Simulation summary

Crystal	Space group	Functional	Bulk modulus [GPa]	experiment
ZrSiTe	P4/nmm	r2SCAN+rVV10	52	bulk modulus = 40.9 GPa (single crystal, high-pressure single-crystal X-ray diffraction)
Mg2Al2S5	P-3m1	r2SCAN+rVV10	47	-
rhombohedral ErOF	-	DFT-r2SCAN	160	-
PrRuGe	P4/nmm	DFT-r2SCAN	84	-
TiNbC<sub>2</sub>	P4/mmm	DFT-r2SCAN	290	-
ZrTi<sub>2</sub>Sb	Cmcm	DFT-r2SCAN	117	-
Ti4TaC5	I4/m	DFT-r2SCAN	279	-
MgZrWO6	P42nm	DFT-r2SCAN	180	-
YMg<sub>5</sub>Ag<sub>2</sub>	Immm	DFT-r2SCAN	52	-
TiO(SeO<sub>4</sub>)	C2/c	DFT-r2SCAN	61	-
Mg<sub>2</sub>CuAl<sub>3</sub>	P6<sub>3</sub>/mmc	DFT-r2SCAN	79	-
ScHfZn6	Amm2	DFT-r2SCAN	101	-
V2FeNiIr2Al2	P-4m2	DFT-r2SCAN	216	-
Ni3GeS4	C2	DFT-r2SCAN	83	-
Co4ZnSi3	R3	DFT-r2SCAN	212	-
CdSnGeAsP	P1	DFT-r2SCAN	58	-